DFT results

PBEsol predicts that monoclinic Ag2Au2SnPbO4 (C2, no. 5) has a volume of 17 Å³/atom.
WC gives rhombohedral BaNiF6 (barium hexafluoronickelate(IV)) (R-3m, no. 166) (-1% strain applied along the [1-100] axis) a volume of 13 Å³/atom.
LDA gives tetragonal Sc2RhPt (P4/mmm, no. 123) a volume of 16 Å³/atom.
MACE-MPA-0 (machine-learned potential) gives cubic FeRh2In (Fm-3m, no. 225) a volume of 15 Å³/atom.
r²SCAN+D4 predicts that tetragonal ordered AlP0.4As0.6 (I-4m2, no. 119) has a volume of 22 Å³/atom.
PBEsol predicts that AlB2-type ZrB2 (P6/mmm) has a volume of 10 Å³/atom. Experimentally, it has a volume of 10.18 Å³/atom (diffraction).
r2SCAN gives Ba2LaFeO6 (Fm-3m) (remark: not the ground state) a volume of 15 Å³/atom.
LDA predicts that tetragonal Ba2Zn2AsSbF2 (P4mm, no. 99) (-1% strain applied along the [100] axis) has a volume of 21 Å³/atom.
MS0 predicts that orthorhombic Co2Sn3Pb (Fmm2, no. 42) (at 8 gigapascals) has a volume of 17 Å³/atom.
MACE-MPA-0 (machine-learned potential) predicts that trigonal La3SbBi2 (P-3m1, no. 164) has a volume of 37 Å³/atom.
r²SCAN+SOC predicts that monoclinic La3Y2LuSe3S3 (Cm, no. 8) has a volume of 24 Å³/atom.
PET-OMat-S (machine-learned potential) gives monoclinic Hg2Ge2Sb3As (C2, no. 5) a volume of 31 Å³/atom.